Compound, Space group, System, Theory, Remark, Result, measured
NbHf2C2N, I4mm, -, DFT-PBEsol, -, mean atomic volume 11.5 Å3/atom, -
AlNbO4 (aluminum orthoniobate), C2/c, -, DFT (LDA), -, mean atomic volume 9.2 Å3/atom, -
antifluorite dirubidium sulfide, Fm-3m, -, HSE03, -, theoretical lowest direct bandgap 3.241 eV, -
perovskite potassium trifluoromagnesate, Pm-3m, -, PET-OMAD-S (machine-learned potential), without LO-TO splitting, highest-frequency Γ mode without LO–TO splitting 469 cm^-1, "highest zone-centre phonon 498 cm⁻¹ (cubic perovskite, highest of three infrared-active f1u modes, infrared absorption)"
wurtzite aluminium nitride, P63mc, (10-10)-plane biaxial strain: -0.5%, PBEsol on HSE06 bands with spin–orbit coupling, -, "μ_n (directional avg., T = 300 K) 756.2 cm²/Vs; average in-plane electron mobility at 300 K (strain plane) 689.6 cm²/Vs; μ_e at 300 K (⊥ strained plane) 889.4 cm²/Vs; directionally averaged hole mobility at 300 K 69.64 cm²/Vs; mean mobility of holes parallel to the strained plane at 300 K 89.88 cm²/Vs; μ_h (300 K, perpendicular to the strained plane) 29.18 cm²/Vs", "unstrained AlN (P63mc): electron mobility 426 cm²/(V s), hole mobility 14 cm²/(V s) (298 K)"
B2 nickel monoaluminide, -, -, DFT-r2SCAN, -, mean atomic volume 11.7 Å3/atom, volume 11.96 Å³/atom (diffraction)
rock-salt AgCl, Fm-3m, -, DFT-PBEsol, -, Voigt–Reuss–Hill shear modulus 7.81 GPa; Young's modulus (Voigt–Reuss–Hill average) 22.41 GPa; single-crystal elastic constant C11 78.85 GPa; single-crystal elastic constant C12 46.51 GPa; single-crystal elastic constant C44 4.57 GPa; highest zone-center phonon frequency of the computed cell 191.6 cm^-1, "shear modulus 8.1 GPa (rock salt, 300 K, Hill average of single-crystal constants, ultrasonic pulse), Young's modulus 20 GPa, C11 60 GPa (single crystal, 298 K), C12 36 GPa (single crystal, 298 K), C44 6.22 GPa (single crystal)"
B2 IrY, -, -, DFT (LDA), -, mean atomic volume 18.9 Å3/atom, volume 19.65 Å³/atom (diffraction)